1. NbFeBiSrO₆ (R3): PBEsol+U net magnetic moment μ 0.40 μB/atom
2. PbSn₃O₈ (Pm), -2% isotropic strain within the (001) plane: HSE06 hybrid DFT energy at which optical absorption first reaches 10 per micrometre 3.356 eV, optical reflectance for 589 nm light 14.36 %, index of refraction n for 589 nm light 2.220, k (589 nm) 0.003, index of refraction n for 193 nm light 2.097, k (193 nm) 0.628
3. CaSn2Bi2 (R-3m), -2% biaxial strain in the (10-10) plane: HSE06 hybrid DFT cell volume per atom 31.6 A^3/atom
4. Ta5BSn3 (P63/mcm): DFT (PBEsol) formation enthalpy -0.16 eV per atom
5. Pb2GeO4 (I4/mmm): DFT (PBEsol) index of refraction n for 193 nm light 2.270, k (193 nm) 2.066, isotropically averaged refractive index n(λ → ∞) 2.671, optical birefringence (extraordinary minus ordinary) -0.063
6. HfW2Se8 (P-3m1): PET-OMAD-S+D3(BJ) (machine-learned potential) (remark: doubtful: it relaxed to a cell whose proportions differ from the given one's by over 8%) frequency of the lowest Γ-point optical mode (negative values denote imaginary frequencies) 18.16 1/cm
7. Pt2Mg3 (P-3m1): DFT-LDA DOS within ~0.2 eV of EF 0.381 states/eV per atom
8. Zn₃Cu₄ (Immm), at 2.5 gigapascals: HISS calculated electronic band gap 0.00 eV
9. HfS₃ (P2₁/m), ε_[010] = +0.5%, uniaxial: N12 calculated direct band gap 1.233 eV; vs measured: HfS3 (monoclinic ZrSe3-type, P21/m): smallest direct gap = 2.3 eV (nanostructure, UV-vis-NIR absorption)
10. C₂N₄O₄Se₃ (C2/c): rVV10 (remark: doubtful) me* 1.91 m₀
11. NiRu₅Si₆ (C2/m), ε_[010] = -1%, uniaxial: DFT (PBEsol) DOS within ~0.4 eV of EF 0.434 states/eV per atom, energy difference ΔE with respect to the unstrained lattice 0.882 meV per atom, uniaxial normal stress (compression negative) -2.123 GPa
12. Cu₂AgS₂O₁₀ (C2/m), ε_[010] = -3%, uniaxial: LAK calculated electronic band gap 0.00 eV
13. GaNi₂Fe (Fm-3m), uudd state: DFT (PBEsol) (remark: doubtful) net magnetic moment μ 0.00 μB/atom; vs measured: GaNi2Fe (orthorhombic martensite): saturation moment per atom = 0.792 μB (5 K)
14. CaSrTeO₅ (Cm): DFT (PBEsol) lattice parameter a 10.92 Å, b-axis length 4.096 Å, lattice parameter c 6.652 Å, volumetric mass density 4.415 g/cm³, mean nearest-neighbor separation 2.025 Å, interaxial angle β in the conventional cell 122.1 °
15. In₃Ag₈ (C2/m): DFT (PBEsol) cell volume per atom 17.9 A^3/atom
16. Pd₆Si (P4/mmm), at 6 gigapascals: M06-SX calculated electronic band gap 0.00 eV
17. Ti₂Zr₂Si₃GeTe₄ (C2): PET-MAD-S 1.6 (machine-learned potential) (remark: doubtful: it relaxed to a cell whose proportions differ from the given one's by over 8%) bulk modulus K 44 GPa
18. Zn₄CdMg₂O₇ (R3m), ε_[0001] = -4.5%, uniaxial: r²SCAN+rVV10 calculated direct band gap 0.964 eV
19. C8H8N2O2 (C2/c), at 3 GPa: r²SCAN+D4 me* 1.52 m₀
20. BiOsSr₂O₆ (R-3): LAK (remark: doubtful: the run may have ended in a false, metastable or unconverged electronic or spin state) net magnetic moment μ 0.00 μB/atom
21. HfTaMoS6 (R3): rVV10 net magnetic moment μ 0.24 μB/atom
22. Sc₅P₄S (I4/mmm), at 9 gigapascals: r2SCAN meta-GGA DOS within ~0.2 eV of EF 0.182 states/eV per atom
23. PbFe₅ (P-3m1), ferromagnetic order: mBEEF net magnetic moment μ 2.21 μB/atom
24. NbW₃S₂Se₄Te₂ (P3m1): HSE06+D3(BJ) DOS within ~0.4 eV of EF 0.254 states/eV per atom
25. HfTiSe4 (P-1): HSEsol (remark: doubtful: the cells may differ in a second way, such as a distortion that only some of them made, so their differences needn't come from the stated change) calculated electronic band gap 0.40 eV
26. PtNiTa₆ (Pm-3): DFT-LDA DOS within ~0.2 eV of EF 0.994 states/eV per atom
27. SnCl₂F (I4/mmm), at 2 gigapascals: PBEsol+D3(BJ) me* 0.22 m₀
28. Pt₃SnTe₈ (C2/m): DFT (PBEsol) volumetric mass density 9.371 g/cm³, mean nearest-neighbor separation 2.721 Å
29. Zr₃Pb₂O₈ (C2/m), +0.5% isotropic strain within the (010) plane: MN12-SX calculated direct band gap 4.756 eV
30. InSc₂N (R-3m): r2SCAN meta-GGA formation enthalpy -1.35 eV per atom
31. simple hexagonal Sn: DFT-LDA cell volume per atom 26.0 A^3/atom; vs measured: Sn (I41/amd): volume = 27.06 Å³/atom (298 K, diffraction)
32. MoLi₂NaF₆ (R-3): MS1 (remark: doubtful) reciprocal of the direction-averaged inverse hole effective mass 9.302 m₀